First-principles data

r²SCAN+rVV10 predicts that the (010) surface of C8N2F4 in P212121 has a γ$_{surf}$ of 0.1 J/m^2.
HSE06 gives Ag2Al2Te3S in C2 a calculated E$_{g}$ (direct) of 2.13 eV.
linear response in r²SCAN predicts that Rh$_{2}$Zn$_{3}$ in P4/m, no. 83 has a dimensionless e-ph coupling constant of 0.122.
r²SCAN+rVV10 predicts that ε-Ti2N in P42/mnm has a D$_{calc}$ of 4.98 g/cc, an energy relative to competing phases of -52 meV atom⁻¹, an energy of cohesion of 6.38 eV/atom and a DOS at E$_{F}$ of 0.45 per eV per atom. When it is measured, the density is 4.91 g/cm³ (X-ray density).
HSE06 gives Ra$_{2}$DyNbO$_{6}$ in Fm-3m, no. 225 (remark: without spin-orbit coupling) an assured electron DOS mass m$_{de}$ calculated with the HSE06 hybrid functional of 2.76 m_e and a HSE06 minimum same-k energy spacing from the lowest conduction band to the next near the conduction band minimum (up to 5 eV) of 0.00 eV.
r2SCAN predicts that CaBeO2 in P212121 has a shear modulus of 62 GPa and an E of 164 GPa.
r2SCAN predicts that rock-salt calcium oxide has a volume per atom of 14 Å3/atom. Experimentally, CaO (Fm-3m) has a volume of 13.92 Å³/atom (298 K, diffraction).
r²SCAN+U predicts that EuMoO$_{4}$ (europium(II) molybdate) in I4$_{1}$/a, no. 88 has a volume per atom of 14 Å3/atom.
r²SCAN, from the Fermi surface gives Y$_{4}$NiAg in F-43m, no. 216 an average Drude plasma frequency of 1.00 eV.
r2SCAN gives As$_{2}$TeSe$_{2}$ in C2/m, no. 12 a heat of formation of -0.1 eV/atom.
r²SCAN+rVV10 gives the (110) surface of In2SbAs in I-42d an ionization potential of 4.9 eV.
r2SCAN predicts that TaS$_{2}$ (tantalum disulfide) in P6$_{3}$/mmc, no. 194 has a D$_{calc}$ of 6.61 g/cc, an energy relative to competing phases of -20 meV atom⁻¹, an energy of cohesion of 5.82 eV/atom and a DOS at E$_{F}$ of 0.55 per eV per atom. When TaS2 (P63/mmc) is measured, the density is 6.93 g/cm³ (2s, x-ray). When TaS2 (phase not stated) is measured, the cohesive energy is 5.87 eV per atom.
r2SCAN predicts that ZrPd$_{2}$ in I4/mmm, no. 139 has an electron-phonon resistivity at 300 K of 16 μΩ·cm.
phonons alone in r²SCAN, at 300 K predicts that Zr2InC MAX phase in P63/mmc has an electron mean free path λ at 300 K (r2SCAN, with any SOC correction) of 14.3 nm and a resistivity due to electron-phonon scattering at 300 K of 15.62 μΩ·cm.
r²SCAN+rVV10 predicts that MgCd$_{2}$Se$_{3}$ in Imm2, no. 44 has a κ$_{ph}$,a (300 K, r2SCAN BTE) of 5.61 W/mK, a b-axis κ$_{l}$ at T = 300 K obtained by solving the BTE with the r²SCAN functional of 4.22 W/mK, a κ$_{ph}$ ∥ c (300 K, BTE, r2SCAN) of 4.96 W/mK, a phonon mean free path at 50% cumulative lattice thermal conductivity at 300 K (BTE, r2SCAN) of 120.2 nm, an isotopically pure average lattice thermal conductivity at 300 K (r2SCAN, BTE) of 5.02 W/mK and a four-phonon scattering rate of heat-carrying phonons normalized to their total rate at 300 K (Boltzmann equation, r2SCAN functional) of 21.4 %.
DD-r²SCANH with spin-orbit coupling gives Ba$_{3}$Lu$_{2}$O$_{6}$ in Cmce, no. 64 a calculated E$_{gap}$ of 4.8 eV.
Meep, on r²SCAN predicts that Ca2Pd2Ga in C2/c has a polarization extinction ratio (PER) of the wire grid at 193 nm of 7.2 dB and an optical transmission through the wire-grid polarizer (WGP) at 193 nm of 20 %.
r2SCAN gives WMoSi4 in P4/mmm a heat of formation of -0.4 eV/atom.
r2SCAN gives Ta$_{6}$GaC$_{4}$ in Cmcm, no. 63 a D$_{calc}$ of 14.24 g/cc, an energy relative to competing phases of 42 meV atom⁻¹, an energy of cohesion of 8.00 eV/atom and a DOS at E$_{F}$ of 0.34 per eV per atom.
r2SCAN predicts that YAgSi in P-62m, no. 189 has a bulk modulus B$_{0}$ of 94 GPa.
HSE06+D3 predicts that PtS2 in P-3m1 has a magnetic moment of 0.0 Bohr magnetons per atom.
r²SCAN+rVV10 gives double perovskite LiBa$_{2}$ReO$_{6}$ a D$_{calc}$ of 7.10 g/cc, an energy relative to competing phases of -99 meV atom⁻¹ and an energy of cohesion of 5.77 eV/atom.
r2SCAN gives SrAs$_{2}$P in P-1, no. 2 a shear modulus of 24 GPa and an E of 61 GPa.
r²SCANh predicts that ordered Ge$_{0.75}$Si$_{0.25}$ in P-4m2, no. 115 has a clamped-ion dielectric permittivity ε(∞) of 13.56, a lowest Γ-point optical vibrational wavenumber of 99 cm⁻¹ and a wavenumber of the highest vibrational mode at the Brillouin zone center with TO–LO splitting of 410 cm⁻¹.